Simulation summary

When Sc3Te4 in R3m is calculated with r²SCAN, from the optical spectrum, the ω_p,intra is 2.18 eV.

When Al8SbAs7 in F-43m is calculated with Boltzmann equation in r²SCAN, the ratio of largest to smallest principal lattice thermal conductivity at 300 K from the phonon Boltzmann equation at the r²SCAN level is 1.00, the minimum principal component of κ_ph(300 K) from the BTE at the r²SCAN level is 57.05 W/m·K, the average phonon broadening relative to mode frequency at 300 K from the BTE with the r2SCAN functional is 0.28 % and the orientation-averaged phonon thermal conductivity at 300 K from r²SCAN Boltzmann transport calculations is 57.05 W/m·K.

When a Ba₂BiNbO₆(101̄1) slab in R3̄, rhombohedral is calculated with r²SCAN+rVV10, the γ_surf is 0.8 J/m^2.

When Ca₅In₂Sb₆ in Pbam, orthorhombic (temperature: 600, carriers: electrons, doping: 19) is calculated with AMSET, without screening, in r²SCAN with spin-orbit coupling, the μ_e (AMSET, 600 K) is 36 cm²/Vs, the Seebeck coefficient calculated with AMSET at 600 K and an electron concentration of 10¹⁹ cm⁻³ is -281 uV/K and the peak n-type thermoelectric power factor S²σ at 600 K from AMSET is 9.5 μW/(cm K²).

We ran DFT-r2SCAN on Ge₇Ir₃ in Im3̄m, cubic and found that its volume per atom is 16 A^3/atom.

When Ga₂Mg₂S₃Se₂ in P1, triclinic is calculated with DFT-HSE06, the calculated VBM–CBM gap is 3.3 eV.

When Nb₂W₃ in I4/mmm, tetragonal is calculated with r²SCAN+rVV10, the crystal density is 14.83 g/cm^3, the E_hull (compound itself excluded from the hull) is 8 meV atom⁻¹, the E_coh is 7.80 eV atom⁻¹ and the DOS at E_F is 0.47 per eV per atom.

When As₄Fe in C2/m, monoclinic (temperature: 300) is calculated with DFT-HSE06, the lattice thermal cond. κ_latt ∥ c (T = 300 K, HSE06, Boltzmann eq.) is 23.83 W/m·K.

When CdI2-type SiS2 in P-3m1 is calculated with a model fitted to full electron-phonon transport (PBEsol, on bands fitted to HSE06's, with spin-orbit coupling), the maximum p-type power factor is 24 μW/(cm K²).

When GeSb4S4 in P-3m1 is calculated with r²SCAN+D4, the formation energy per atom is -0.1 eV atom⁻¹.

When Be2PN3 in Cmc21 is calculated with DFT-r2SCAN, the crystal density is 3.23 g/cm^3, the E_hull (compound itself excluded from the hull) is -164 meV atom⁻¹ and the E_coh is 5.39 eV atom⁻¹.

We ran G0W0 from r²SCAN on GeHgS in Pmmn, orthorhombic and found that its G0W0 band narrowing at the Fermi level (r2SCAN starting point) is -15 %, its occupied bandwidth from G₀W₀ on top of r²SCAN is 9.90 eV and its quasiparticle residue Z_F at the Fermi surface in G₀W₀ starting from r2SCAN is 0.756.

We ran Boltzmann equation in r²SCAN+rVV10 on As₃KSn₃ in Pnma, orthorhombic and found that its fraction of the phonon thermal conductivity carried by interband tunneling at 300 K (r2SCAN BTE) is 5.86 %, its r2SCAN+rVV10 anisotropy ratio (max/min) of the lattice thermal conductivity at 300 K is 9.95, its lowest directional κ_L at 300 K (r2SCAN+vdW) is 0.33 W/m·K, its average frequency-normalised phonon broadening at 300 K from r2SCAN including dispersion interactions is 1.3 % and its orientation-averaged phonon thermal conductivity at 300 K from r²SCAN Boltzmann transport calculations is 1.47 W/m·K.

When SnTe in Pnma is calculated with HSE06+D3, the calculated minimum direct band gap is 0.79 eV, the crystal density is 6.92 g/cm^3 and the E_hull (compound itself excluded from the hull) is 6 meV atom⁻¹. When SnTe (Fm-3m) is measured, the band gap is 0.2 eV and the density is 6.45 g/cm³ (298 K).

We ran DFT-r2SCAN on Fe₂Pt in I4₁/amd, tetragonal and found that its crystal density is 12.69 g/cm^3, its E_hull (compound itself excluded from the hull) is 34 meV atom⁻¹, its E_coh is 5.22 eV atom⁻¹ and its DOS at E_F is 0.64 per eV per atom.

When CrSb₂Zr₅ in I4/mcm, tetragonal is calculated with DFT-r2SCAN, the largest atom-resolved magnetic moment is 2.83 μB, the net magnetization is 0.00 T, the unsigned degree of spin polarisation at E_F is 0.00 % and the magnetic energy difference ΔE = E_other − E_FM (lowest-energy other order) is -78 meV per magnetic atom.

When BaYCuTe3 in Cmcm is calculated with r²SCAN+rVV10, the net spin moment is 0.0 Bohr magnetons per atom.

We ran r²SCAN+rVV10 on Al₂FeS₄ in P3̄m1, trigonal (remark: without scattering by spins) and found that its BTE-calculated LTC along the a axis at 300 K using r2SCAN is 11.05 W/m·K, its lattice thermal cond. κ_latt ∥ b (T = 300 K, r2SCAN, Boltzmann eq.) is 11.05 W/m·K, its κ_ph ∥ c (300 K, BTE, r2SCAN) is 2.09 W/m·K, its mean κ_lat at 300 K with no phonon–isotope scattering (r2SCAN phonon BTE) is 8.10 W/m·K and its κ_lat along the highest-conductivity axis (T = 300 K, r2SCAN+rVV10) is 11.0 W/m·K.

We ran DFT-r2SCAN on Ti3Si in P42/n and found that its largest atom-resolved magnetic moment is 0.60 μB, its net magnetization is 0.00 T, its unsigned degree of spin polarisation at E_F is 0.00 % and its magnetic energy difference ΔE = E_other − E_FM (lowest-energy other order) is -19 meV per magnetic atom.

We ran the Boltzmann equation for a metal (r²SCAN, scaled by Ziman's formula, with PBEsol's spin-orbit correction) on NaPtGe3 in I4mm and found that its resistivity due to phonon scattering at 77 K, calculated with Ziman's formula is 9.59 uOhm cm.

When CuGaGeS₄ in I4̄, tetragonal is calculated with DFT-r2SCAN, the net spin moment is 0.0 Bohr magnetons per atom.

We ran DFT-r2SCAN on Cd₈Ho₃ in R3̄m, rhombohedral and found that its volume per atom is 23 A^3/atom.

When Co₃Ga in P6₃/mmc, hexagonal is calculated with DFT-r2SCAN, the net spin moment is 1.3 Bohr magnetons per atom.

We ran r²SCAN, Reuss's bound at 300 K on 2H-AgCoO₂ in P6₃/mmc, hexagonal and found that its B_R (300 K, r2SCAN) is 178.2 GPa.

We ran DFT-r2SCAN on As₃SSc₄ in Pm3̄m, cubic and found that its net spin moment is 0.0 Bohr magnetons per atom.

When BiHgLi₂ in I4/mmm, tetragonal is calculated with r²SCAN+rVV10, the crystal density is 8.63 g/cm^3, the E_hull (compound itself excluded from the hull) is 1 meV atom⁻¹, the E_coh is 2.05 eV atom⁻¹ and the DOS at E_F is 0.16 per eV per atom.

We ran DFT-r2SCAN on the (10-1) surface of Hf4ON in P21/c and found that its WF is 3.8 eV.

When a Bi₆NbO₁₂(0001) slab in R3̄, rhombohedral is calculated with DFT-r2SCAN (remark: perhaps lowered by a distortion), the γ_surf is 0.4 J/m^2.

We ran a photodiode's simulation (drift-diffusion, with HSE06's gap and AMSET on r²SCAN's bands) on GaN₂Y in Pna2₁, orthorhombic and found that its photodiode cut-off frequency is 7.76 GHz, its bandwidth-efficiency product (BEP) is 7.76 GHz, its saturation photocurrent density is 742.1 A/cm² and its QE at 248 nm is 100 %.

We ran r²SCAN+rVV10 on cubic CdS in F4̄3m, cubic and found that its crystal density is 4.80 g/cm^3, its E_hull (compound itself excluded from the hull) is -394 meV atom⁻¹ and its E_coh is 2.97 eV atom⁻¹. As measured, it has a density of 4.82 g/cm³ (cubic). As measured, CdS (P63mc) has a cohesive energy of 2.84 eV per atom (heats of formation).

We ran DFT-HSE06 on Br₄CuMn in I4̄, tetragonal and found that its calculated minimum direct band gap is 1.87 eV.

We ran DFT-r2SCAN on IrOY₃ in Cmcm, orthorhombic and found that its width of the photon-energy interval showing hyperbolic behaviour is 0.00 eV, its chroma C* is 9, its CIELAB L* is 72, its a* value is -2, its b* (yellowness/blueness) is 8 and its lowest principal plasma energy is 1.42 eV.